r2SCAN+rVV10 run on CsSb4O6Br (P6/mmm) finished: theoretical density = 4.83 g cm⁻³, cohesive energy (E_coh) = 4.04 eV atom⁻¹
DFT-r2SCAN run on LaCrO3 (Pnma) finished: E_f = -3.20 eV atom⁻¹ [experimental value: formation enthalpy = -1536 kJ/mol (298.15 K, from solid-state cell emf measured at 875-1175 K)]
rev-vdW-DF2 run on BiGeI (R-3m) finished: E_f = -0.07 eV atom⁻¹
r2SCAN+rVV10 run on NbAgCl6 (C2), orbitals: Ag Cl Nb finished: layer exfoliation energy = 11.6 meV/Å², relative Ag-s weight at the valence band edge of the isolated layer = 0.0 %, contribution of silver d orbitals to the top of the valence band of an isolated single layer = 47 %, relative Cl-s weight at the valence band edge of the isolated layer = 0.0 %, Cl p contribution to the monolayer valence band maximum = 49 %, relative Nb-s weight at the valence band edge of the isolated layer = 0.0 %
an independent-particle absorption spectrum (r2SCAN+rVV10, shifted to HSE06's gap) run on Sn2BeOF4 (P-1) finished: optical birefringence at 589 nm = 0.085, refractive index at 589 nm = 1.96, theoretical energy of the absorption threshold above the fundamental gap = 0.20 eV
DFT-HSE06 run on alpha-BeCl2 (Ibam) finished: theoretical direct band gap = 8.10 eV
a calculation of effective masses (r2SCAN on HSE06's structure, without spin-orbit coupling) run on Pb3GeS4 (R3m) finished: effective hole mass mh* along the direction of smallest mass = 0.30 m_e, largest principal effective mass of holes = 0.33 m_e, energy separation between the highest and second-highest valence bands at the VBM k-point = 0.57 eV, smallest splitting between the lowest and next conduction bands near the conduction band minimum = 0.37 eV, closest approach in energy of the top valence band to the next lower band around the VBM = 0.52 eV, maximum electron or hole effective mass over all directions (r2SCAN) = 0.33 m_e
DFT-r2SCAN run on half-Heusler BiPdLu finished: theoretical density = 11.30 g cm⁻³, energy relative to competing phases = -144 meV per atom, cohesive energy (E_coh) = 4.53 eV atom⁻¹, DOS(EF) = 0.01 per eV per atom
DFT-HSE06 run on NaLaO3H2 (P-1) finished: V/N = 11.9 Å3/atom
DFT-r2SCAN run on Cu2MgCaAs2 (Pnnm) finished: magnetization M = 0.00 μB/atom
DFT-r2SCAN run on TaZrTe6 (P-1) finished: theoretical density = 7.34 g cm⁻³, energy relative to competing phases = 31 meV per atom, cohesive energy (E_coh) = 3.96 eV atom⁻¹, DOS(EF) = 0.24 per eV per atom
an independent-particle absorption spectrum (r2SCAN+D4, shifted to HSE06's gap) run on GaTeCl (Pnnm) finished: high-frequency dielectric constant ε∞ in the independent-particle approximation = 5.77, polarization-dependent absorption edge shift = 0.21 eV, theoretical energy of the absorption threshold above the fundamental gap = 0.13 eV